First-principles data

Within revPBE+D3(BJ), wurtzite beryllium sulfide is found to have a directionally averaged hole effective mass (harmonic mean) of 0.580 m0.
Ga3P2As (space group P3m1) was studied in PBE+D3, where its CBM effective mass equals 0.11 m0.
Within GLLB-SC, WMoSe₄ (space group P6̄m2, no. 187) (+2% biaxial strain parallel to (0001)) is found to have a directionally averaged hole effective mass (harmonic mean) of 0.852 m0.
Mg6SiSnGe (space group Imm2) (+0.8% biaxial strain in the (010) plane) was studied in HSEsol (remark: doubtful: the step to a band edge, which was taken from another method's bands, may not hold here), where its computed smallest valence-to-conduction band gap at the same k-point equals 0.597 eV.
Within DFT-PBEsol, L12 Mg₃Sn is found to have a bulk modulus K of 46 GPa.
Within optB88-vdW, Re₃NbS₅Se₃ (space group P3m1, no. 156) is found to have a density of states within about 0.4 eV of the Fermi energy of 0.800 states/eV per atom.
Within DFT (LDA), NbWS₃Se (space group P3m1, no. 156) (remark: doubtful: it includes the strain energy of another functional's geometry) is found to have a formation energy from the elements of -1.14 eV per atom.
SnSi2O6 (space group C2) was studied in DFT (LDA), where its lattice parameter a equals 9.036 angstrom, its b equals 4.769 angstrom, its lattice parameter c equals 5.611 angstrom, its calculated density equals 3.721 g/cm³, its ⟨d_NN⟩ equals 1.654 angstrom and its lattice angle β of the conventional cell equals 90.63 degrees.
Li2ZrTeO6 (space group R3) was studied in DFT (LDA), where its computed band gap equals 3.04 eV. When Li2ZrTeO6 (R3) is measured, the band gap is 4.06 eV.
Within GFN1-xTB (tight binding), a 2D form of molybdenum disulfide (MoS₂) (uniaxial strain ε_xx = +1%, x ∥ shortest lattice vector) is found to have an E_strain of 0.748 meV/atom and a uniaxial stress (tension positive) of 0.761 N/m.
Ge₃Si (space group P4̄m2, no. 115) was studied in DFT (LDA), where its mean atomic volume equals 21.6 Å3/atom.
AlInSb₂ (space group P4̄m2, no. 115) (-0.75% axial strain in the [001] direction) was studied in DFT (LDA), where its computed smallest valence-to-conduction band gap at the same k-point equals 0.586 eV.
Within PET-OMAD-S (machine-learned potential), Cu3Se2 (space group P4mm) (remark: without LO-TO splitting) is found to have a highest optical phonon frequency at Γ of 232 cm⁻¹.
Within MS2, a sheet of GeSb2S4 (on the lattice of GeSb2Se4) (remark: doubtful) is found to have a density of states within about 0.2 eV of the Fermi energy of 0.128 states/eV per atom.
Within DFT (LDA), Fe₃Co₂Ni (space group P3̄m1, no. 164) is found to have a mean atomic volume of 10.6 Å3/atom.
HfZr2GeO8 (space group P-4m2) (at 16 GPa) was studied in DFT-PBEsol, where its mean atomic volume equals 10.0 Å3/atom.
B1 magnesium oxide (+1% biaxial strain parallel to (001)) was studied in DFT-PBE, where its directionally averaged hole effective mass (harmonic mean) equals 0.848 m0, its E_strain equals 1.694 meV/atom and its average of the two in-plane principal stresses (tension taken as positive) equals 2.792 GPa.
Hf₃ZrO₈ (space group P1, no. 1) (-1.5% biaxial strain parallel to (001)) was studied in DFT (r2SCAN) (remark: doubtful), where its CBM effective mass equals 1.65 m0.
Within DFT-PBE, Pb₂F₂ClBr (space group P4mm, no. 99) (+3% uniaxial deformation along [100], cell otherwise fixed) (remark: without LO-TO splitting) is found to have a highest optical phonon frequency at Γ of 262 cm⁻¹.
In4PAs2Sb (space group Cm) was studied in PET-MAD-S 1.6+D3(BJ) (machine-learned potential), where its lowest zone-centre optic mode frequency (negative when imaginary) equals 39.98 cm⁻¹.
Within DFT-PBEsol, Pd₆Ge₂Si (space group P6̄, no. 174) (remark: doubtful: it includes the strain energy of another functional's geometry) is found to have an energy measured from that of the P6̄2m ordering with an unlike-pair fraction of 50% of 27.68 meV/atom.
CdZnSe2 (space group R3m) was studied in HSE06@PBE, where its computed band gap equals 1.62 eV. In the lab, CdZnSe2 (alloy, F-43m) shows a band gap of 2.1 eV (experimental value quoted from Adachi's 2009 compilation).
Within DFT-PBEsol, Ti₅CN₄ (space group R3̄m, no. 166) (-2% biaxial strain parallel to (0001)) is found to have a lattice parameter a of 2.927 angstrom, a lattice parameter c of 37.04 angstrom, a calculated density of 5.572 g/cm³, a ⟨d_NN⟩ of 2.088 angstrom, a shortest N–neighbor distance in the first coordination shell of 2.084 angstrom and a distance from N to its farthest first-shell neighbor of 2.112 angstrom.
Within WC, TiNbRu₂ (space group P4/mmm, no. 123) (-1% biaxial strain parallel to (001)) is found to have a density of states within about 0.2 eV of the Fermi energy of 0.891 states/eV per atom and a mean carrier speed at the Fermi energy of 3.534 10⁵ m/s.
rock-salt AlAs (space group Fm-3m) was studied in revTPSS, where its density of states within about 0.2 eV of the Fermi energy equals 0.377 states/eV per atom, its mean carrier speed at the Fermi energy equals 7.494 10⁵ m/s and its energy difference ΔE with respect to the wurtzite phase equals 198.9 meV/atom.
Within DFT-PBE, GeSiO₄ (space group F4̄3m, no. 216) (at the lattice parameters of HfSiO₄) (remark: without LO-TO splitting) is found to have a highest optical phonon frequency at Γ of 804 cm⁻¹.
Within SevenNet-0 (machine-learned potential), TiNiCd (space group P6̄2m, no. 189) (remark: doubtful: it relaxed to a cell whose proportions differ from the given one's by over 8%) is found to have a mean atomic volume of 15.8 Å3/atom.
MgCd₂Se₃ (space group P2₁, no. 4) (+0.5% axial strain in the [010] direction) was studied in DFT-PBEsol (remark: doubtful: it relaxed to a cell whose proportions differ from the given one's by over 8%), where its directionally averaged hole effective mass (harmonic mean) equals 0.315 m0, its E_strain equals 0.091 meV/atom and its uniaxial stress σ (positive in tension) equals 0.211 GPa.
Ni8Ge3Si (space group Pmm2) was studied in DFT (r2SCAN), where its distance from Ge to its farthest first-shell neighbor equals 2.630 angstrom.
Zr₃CN (space group R3c, no. 161) (+2% biaxial strain parallel to (101̄0), zero out-of-plane strain) was studied in PET-OMAD-S (machine-learned potential), where its E_strain equals 13.33 meV/atom and its average of the two in-plane principal stresses (tension taken as positive) equals 7.235 GPa.
Within DFT-PBE, Sn2SiGeO8 (space group Immm) (+1% biaxial strain in the (001) plane) is found to have a computed smallest valence-to-conduction band gap at the same k-point of 0.871 eV.
Within GFN1-xTB (tight binding), B5N4P (space group R3m) (-3% biaxial strain in the (0001) plane) is found to have a mean atomic volume of 6.7 Å3/atom.